Cl1 H1 Yb1 in P4/nmm; r²SCAN; shear modulus μ 31.7 GPa; modulus of elasticity 78.3 GPa; lateral contraction ratio ν 0.24; ρ_calc 7.17 g/cm³; bulk modulus B 46.5 GPa; universal elastic anisotropy index 1.5 [experiment: density 6.875 g/cm³ (PbFCl type (matlockite), single crystal, X-ray density, single-crystal X-ray diffraction)]
intermetallic La2RhGa in P21/m; r²SCAN; shear modulus μ 13.7 GPa; modulus of elasticity 38.0 GPa; lateral contraction ratio ν 0.38; ρ_calc 7.13 g/cm³; bulk modulus B 51.9 GPa; universal elastic anisotropy index 1.4
C12H11CuIN3O in P-1; r2SCAN+rVV10; shear modulus μ 4.6 GPa; modulus of elasticity 12.4 GPa; lateral contraction ratio ν 0.33; ρ_calc 2.17 g/cm³; bulk modulus B 10.0 GPa; universal elastic anisotropy index 3.7
BeSnN2 (beryllium tin nitride) in Pna21; r²SCAN; shear modulus μ 104 GPa; modulus of elasticity 258 GPa; lateral contraction ratio ν 0.25; ρ_calc 5.91 g/cm³; bulk modulus B 169 GPa; universal elastic anisotropy index 0.06
Ti3TaIn2C2 in P3m1; r²SCAN; shear modulus μ 109 GPa; modulus of elasticity 263 GPa; lateral contraction ratio ν 0.21; ρ_calc 7.96 g/cm³; bulk modulus B 151 GPa; universal elastic anisotropy index 0.04
SrPtSb in P-6m2; r2SCAN+rVV10; shear modulus μ 29.0 GPa; modulus of elasticity 76.5 GPa; lateral contraction ratio ν 0.32; ρ_calc 8.44 g/cm³; bulk modulus B 59.8 GPa; universal elastic anisotropy index 0.71
VO2 in P4/ncc; r2SCAN+U; shear modulus μ 54.7 GPa; modulus of elasticity 148 GPa; lateral contraction ratio ν 0.35; ρ_calc 4.03 g/cm³; bulk modulus B 156 GPa; universal elastic anisotropy index 0.17 [experiment: VO2 (P21/c): density 4.654 g/cm³; VO2 (monoclinic M1, P21/c): bulk modulus 194 GPa (single crystal, 300 K, single-crystal XRD equation of state)]
intermetallic Ni4Zn in I4/m; r²SCAN; shear modulus μ 84.9 GPa; modulus of elasticity 223 GPa; lateral contraction ratio ν 0.31; ρ_calc 9.13 g/cm³; bulk modulus B 196 GPa; universal elastic anisotropy index 1.1